DFT results

| formula | symmetry | functional | remark | result | experimental value |
|---|---|---|---|---|---|
| ordered CdTe$_{0.25}$Se$_{0.75}$ | #25 | the RPA on a reaction (on r²SCAN's orbitals) | - | RPA energy of the decomposition reaction yielding solid selenium 1.45 eV per Se atom | - |
| Ca$_{2}$SbF | #59 | r2SCAN meta-GGA | - | mass density 3.62 g cm⁻³; E$_{hull}$ (compound itself excluded from the hull) 79 meV/atom; E$_{coh}$ 4.19 eV atom⁻¹ | - |
| Ni$_{3}$O$_{4}$ | #65 | r²SCAN+U | - | mass density 5.75 g cm⁻³; E$_{hull}$ (compound itself excluded from the hull) 10 meV/atom | - |
| gamma-Ca$_{3}$(PO$_{4}$)$_{2}$ | - | r2SCAN meta-GGA | - | E$_{form}$ -3.1 eV atom⁻¹ | Ca3(PO4)2 (whitlockite, R3c): formation enthalpy -986.2 kcal/mol (298 K) |
| Sr$_{4}$Hf$_{3}$O$_{10}$ | #64 | r²SCANh | - | magnetization M 0.0 μB/atom | - |
| La$_{2}$Si$_{3}$O$_{9}$ | #176 | GW (G₀W₀@HSE06) | - | calculated bandgap 7.6 eV | - |
| Mn2YGe2 | I4/mmm | r2SCAN meta-GGA | - | mass density 6.31 g cm⁻³; E$_{coh}$ 4.26 eV atom⁻¹ | density 6.63 g/cm³ (ThCr2Si2 type, powder, 293 K, from lattice constants, neutron diffraction) |
| Pt3In4 | R-3m | r2SCAN meta-GGA | - | mean atomic volume 21 A^3/atom | - |
| Y$_{2}$Hf$_{2}$N$_{3}$(01-18) slab | #166 | r2SCAN meta-GGA | - | γ$_{surf}$ 1.2 J/m2 | - |
| Ge3As2Se6 | R-3m | vdW-DF-cx | - | mean atomic volume 22 A^3/atom | - |
| trigonal GeSb$_{4}$Te$_{7}$ | - | r²SCAN+rVV10 | - | mean atomic volume 32 A^3/atom | - |
| ecandrewsite (ZnTiO$_{3}$) | - | HSE06 hybrid DFT | - | HSE06 bulk modulus 191.6 GPa; HSE06 shear modulus G 60 GPa; HSE06 Young's modulus 163 GPa | - |
| GeP2S6 | R3 | r²SCAN+rVV10 | - | mass density 2.84 g cm⁻³; E$_{hull}$ (compound itself excluded from the hull) 14 meV/atom; E$_{coh}$ 3.55 eV atom⁻¹ | - |
| sanmartinite (ZnWO$_{4}$) | - | r2SCAN meta-GGA | - | mean atomic volume 11 A^3/atom | volume 11.03 Å³/atom (diffraction) |
| TlAgHgSe$_{3}$ | #8 | r²SCAN+rVV10 | - | mass density 7.20 g cm⁻³; E$_{hull}$ (compound itself excluded from the hull) 35 meV/atom; E$_{coh}$ 2.61 eV atom⁻¹; electronic density of states at the Fermi level N(E$_{F}$) 0.02 per eV per atom | - |
| Zr$_{2}$NiAl$_{3}$(02-21) slab | #166 | r2SCAN meta-GGA | - | γ$_{surf}$ 1.9 J/m2 | - |
| RuSi$_{4}$P$_{4}$ | #1 | r²SCAN+rVV10 | - | K$_{0}$ 131 GPa | - |
| LiGeF5 | C2/c | HSE06 hybrid DFT | - | calculated bandgap 8.1 eV | - |
| CrB-type ThPt | - | r2SCAN meta-GGA | - | mass density 14.37 g cm⁻³; E$_{hull}$ (compound itself excluded from the hull) -135 meV/atom; E$_{coh}$ 7.12 eV atom⁻¹; electronic density of states at the Fermi level N(E$_{F}$) 0.61 per eV per atom | - |
| Ge$_{3}$Se$_{2}$S | #156 | HSE06 hybrid DFT | - | calculated direct band gap 0.72 eV | - |
| TmGaS3 | Ama2 | r²SCAN+rVV10 | 4f moments left out | magnetization M 0.0 μB/atom | - |
| PtAg$_{3}$ | #221 | r2SCAN meta-GGA | - | mass density 12.94 g cm⁻³; E$_{hull}$ (compound itself excluded from the hull) 27 meV/atom; E$_{coh}$ 3.58 eV atom⁻¹; electronic density of states at the Fermi level N(E$_{F}$) 0.30 per eV per atom | - |
| HfNiGa | #189 | r2SCAN meta-GGA | - | mean atomic volume 15 A^3/atom | - |
| HfTe5 | Cmcm | vdW-DF3-opt2 | - | mass density 6.84 g cm⁻³; E$_{hull}$ (compound itself excluded from the hull) -1 meV/atom; electronic density of states at the Fermi level N(E$_{F}$) 0.08 per eV per atom | density 6.858 g/cm³ (X-ray lattice constants) |